Calculated properties

* TiGeSi (C2/c), ε_biax = +1.6% in the (001) plane, all other strains zero: PBEsol average nearest-neighbor distance 2.577 Å, shortest Si nearest-neighbour distance 2.572 Å, longest Si–X distance (X = first-shell neighbor) 2.868 Å
* PbSrSn2O6 (I-42m): r²SCAN heat of formation -2.03 eV/atom
* CoPtGeSi (P21): PET-OMat-S (machine-learned potential) min. optical phonon freq. at Γ (imag. as negative) 80.37 1/cm
* Hf2N2S (P-3m1): r²SCAN V/N 14.1 Å3/atom
* Sc4N3F3 (C2), +1% uniaxial strain along [100]: PBEsol calculated minimum direct band gap 2.053 eV
* ZrSnS2Se2, atomically thin sheet: HSE06 calculated minimum direct band gap 1.118 eV
* LaLuNi2O6 (Imm2), ferromagnetic (110) planes stacked antiferromagnetically: SCAN density of electronic states g(E) within roughly 0.2 eV on either side of the Fermi level 0.440 states/eV per atom, largest atomic spin magnetic moment 0.610 μ_B
* Ti4CN3 (Cmmm), +0.5% biaxial strain in the (100) plane: PBE calculated electronic band gap 0.00 eV
* Sr3Ni2O5 (Immm): PBE net spin moment 0.07 μ_B/atom
* GeSi5 (P3m1), constrained to the SnSi5 lattice: RPBE calculated electronic band gap 0.78 eV
* InGa2Al5N8 (P-42m), under biaxial strain of -1% in the (001) plane: PBE electron effective mass 0.24 mₑ
* CoPt2NiAl4 (Amm2): PBEsol V/N 13.0 Å3/atom
* perovskite YCrO3, under biaxial strain of +1% in the (100) plane: r²SCAN (remark: not the ground state) longest Y–X distance (X = first-shell neighbor) 2.694 Å, lattice strain perpendicular to the (100) planes -0.885 %
* In3As2Sb (P2/m): r2SCAN+D3(BJ) calculated electronic band gap 0.00 eV
* ordered Sn0.2Si0.3Ge0.5 (I-4m2), under biaxial strain of -1.2% in the (001) plane: HSE06 calculated electronic band gap 0.78 eV
* NaBiSe2 (P4/mmm): PBE min. optical phonon freq. at Γ (imag. as negative) -116.3 1/cm
* ordered In0.5Ga0.5N (P63mc), pressure: 6 GPa: PBEsol relative volume variation -3.639 %
* CsLuTi2O6 (Amm2), at 6 GPa: r²SCAN V/N 12.1 Å3/atom
* MgIn2HfO6 (P-3m1): r²SCAN min. optical phonon freq. at Γ (imag. as negative) 66.16 1/cm, one-third of the trace of the high-frequency dielectric tensor 4.350, polarization-averaged long-wavelength refractive index 2.086
* BaMgFeH6 (F-43m): HSE06 calculated minimum direct band gap 3.113 eV
* CuBiF4 (R-3m): LDA electron effective mass 0.91 mₑ
* PbFCl-type YOCl: PBEsol V/N 16.4 Å3/atom; vs experiment: volume = 16.75 Å³/atom (diffraction)
* Ba3TaTi2O9 (P4/mmm): r²SCAN V/N 13.2 Å3/atom
* In4TeSeS2 (R3m), [1-100]–[0001] shear strain: +2.25%: LDA calculated minimum direct band gap 0.146 eV
* BaMoP2O8 (C2/m), +1.6% biaxial strain in the (001) plane: PET-OMat-S (machine-learned potential) V/N 15.2 Å3/atom; vs experiment: unstrained BaMoP2O8 (C2/m): volume = 14.06 Å³/atom (diffraction)
* MgN2 (I4/mmm): RPBE calculated electronic band gap 0.00 eV
* Cs2PbO3 (Cmcm), under biaxial strain of +1% in the (001) plane: MACE-MPA-0+D3(BJ) (machine-learned potential) V/N 23.0 Å3/atom
* GeSc2Se2Te2, atomically thin sheet: rev-vdW-DF2 average nearest-neighbor distance 2.719 Å, z_max − z_min of the atomic positions 10.85 Å, cell parameter a 3.964 Å, average of the 6 shortest interatomic distances from the Sc site 2.823 Å
* ZrW2Mo (P2/m): RPBE compression modulus 215 GPa
* TiWO4 (Cmmm): CHGNet 0.3.0 (machine-learned potential) (remark: doubtful: it relaxed to a cell whose proportions differ from the given one's by over 8%) V/N 11.6 Å3/atom
* In2Ga3AuSb6 (P3m1): PET-MAD-S 1.6 (machine-learned potential) min. optical phonon freq. at Γ (imag. as negative) 21.14 1/cm
* ScGaAl2S6 (R3): PET-MAD-S 1.6 (machine-learned potential) (remark: without LO-TO splitting) highest Γ-point phonon frequency 377 1/cm